DFT results

Calculations on CuAu-type CuInSe2 with B3LYP (remark: doubtful: the run may have ended in a false, metastable or unconverged electronic or spin state) yield a calculated Eg of 0.00 eV. In experiments on CuInSe2 (phase not stated), the band gap is 1.03 eV (single crystal, listed with 7.7 K photoluminescence data).

With HISS, we obtain for monoclinic Mg2ZnCdSe4 (space group Cm) ((010) biaxial strain, ε = +3%) a calculated Eg of 2.65 eV.

Calculations on TiSn3S5Se3 (space group R3m) (on the lattice of ZrSn3S5Se3) with HSE12s yield a calculated Eg of 0.95 eV.

Calculations on orthorhombic MgHg3S2Te2 (space group Amm2) with HISS yield a calculated Eg of 0.86 eV.

Calculations on tetragonal YZr2N3 (space group I4/mmm) ((001) biaxial strain, ε = +0.5%) with MS-B86bl yield a calculated Eg of 0.00 eV.

Calculations on tetragonal BaAl2S4 (space group I422) with evGW@r²SCAN yield a calculated Eg of 5.78 eV. As measured, BaAl2S4 (cubic, Pa-3) has a band gap of 4.1 eV.

Calculations on tetragonal ordered Ga0.2Al0.8N (space group I4/m) (+1.5% uniaxial deformation along [001], cell otherwise fixed) with AM05 yield a calculated Eg of 3.18 eV.

With HISS, we obtain for cubic Cu3AsS4 (space group P-43m) (+1% [110] uniaxial strain) (remark: doubtful) a calculated Eg of 0.94 eV. When unstrained Cu3AsS4 (Pmn21) is measured, the band gap is 1.36 eV.

With vdW-DF3-opt2, we obtain for MgNa2SnS4 (space group I-4) (remark: doubtful: it relaxed to a cell whose proportions differ from the given one's by over 8%) a calculated Eg of 2.18 eV.

Calculations on rhombohedral NaLaS2 (space group R-3m) with PBEsol+D3(BJ) yield a calculated Eg of 2.30 eV.

Calculations on GaN with WC yield a calculated Eg of 1.91 eV. In experiments on it, the band gap is 3.45 eV (298 K, direct).

Calculations on Zr4MoPd (space group P4/mmm) with r2SCAN meta-GGA yield a calculated Eg of 0.00 eV.

With PBE0, we obtain for cubic LiTaF6 (space group Fm-3m) (lattice fixed to that of LiVF6) a calculated Eg of 9.19 eV.

Calculations on rhombohedral K3Cu3P2 (space group R-3m) with LMBJ yield a calculated Eg of 1.76 eV.

Calculations on tetragonal Sn3Ge2C (space group I-4m2) (+2% uniaxial deformation along [001], cell otherwise fixed) with HSE06 hybrid DFT yield a calculated Eg of 0.00 eV.

Calculations on half-Heusler MnRhSb with HSE06 hybrid DFT yield a calculated Eg of 0.00 eV.